Computed values

Ru2NiSnSi2 (No. 123); r2SCAN; B_0: 200 GPa
C6H6Cl2N2O (No. 2); rVV10; B_0: 16 GPa
RbSnBi (P63mc); r2SCAN; B_0: 21 GPa
ZnZrF6 (No. 166), cell parameters taken from CdZrF6; CHGNet 0.3.0 (machine-learned potential); B_0: 67 GPa
ZnScAlSe2Te2 (No. 5); PET-MAD-S 1.6 (machine-learned potential); B_0: 32 GPa
LiCd2GaTe4 (I-42m), on the lattice of LiCd2InTe4; PET-OMAD-S (machine-learned potential); B_0: 26 GPa
Mo3Co3Al2 (R32); EAM (force field); B_0: 139 GPa
Lu2NO (No. 74); SevenNet-l3i5 (machine-learned potential); B_0: 176 GPa
Cd2HgZn2Te5 (No. 160), R3m-type order, 30% pairs of dissimilar atoms; PET-OMat-S (machine-learned potential); B_0: 37 GPa
CoPdGeSi3 (No. 160); MACE-MPA-0 (machine-learned potential); B_0: 141 GPa
Mn2Ga2Se5 (P-3m1); rVV10 (remark: not the ground state); B_0: 38 GPa
UNiP2 (No. 129); PBEsol; B_0: 157 GPa
Y4SnPTe2 (No. 74); PET-OMAD-S (machine-learned potential); B_0: 67 GPa
Au4InSb3 (No. 65); MACE-MPA-0 (machine-learned potential); B_0: 67 GPa
Ti7FeN2 (No. 225); r2SCAN (remark: not the ground state); B_0: 170 GPa
Rb2NaBi (No. 194), cell parameters taken from K2NaBi; PET-MAD-S 1.6 (machine-learned potential); B_0: 17 GPa
SrRu2SiP (No. 107); PET-OMat-S (machine-learned potential); B_0: 79 GPa
MnAg3 (No. 221), cell parameters taken from MnPt3; PBEsol; B_0: 202 GPa
SnCdS2 (P-3m1); r2SCAN; B_0: 68 GPa
RuPtNi4 (No. 12); MACE-MPA-0 (machine-learned potential); B_0: 221 GPa
In2Al2B3N7 (No. 44); PBEsol; B_0: 230 GPa
B1 LaN; r2SCAN; B_0: 131 GPa; vs expt.: bulk modulus = 135 GPa (rocksalt (B1), powder, 300 K, high-pressure XRD)
TiCu2Al (P4/mmm); EAM (force field) (remark: doubtful: it relaxed to a cell whose proportions differ from the given one's by over 8%); B_0: 76 GPa
COTe (No. 160); HSE06+D3; B_0: 4 GPa
LuTaN2O (No. 99), external pressure of 10 GPa; MACE-MPA-0 (machine-learned potential); B_0: 144 GPa
Fe7Co (No. 139); SevenNet-0 (machine-learned potential); B_0: 94 GPa
Ga5PAs3Sb (No. 44); PET-OMAD-S (machine-learned potential); B_0: 63 GPa
CdSiBr6 (No. 148); PBEsol; B_0: 27 GPa
Ga2Al4N3As3 (No. 156); PET-OMAD-S (machine-learned potential); B_0: 97 GPa
La4AlSbSe2 (No. 10); SevenNet-l3i5 (machine-learned potential); B_0: 55 GPa
HfTi3C2N2 (No. 166); PET-OMat-S (machine-learned potential); B_0: 251 GPa
CaMoN2 (Pmmn); r2SCAN; B_0: 156 GPa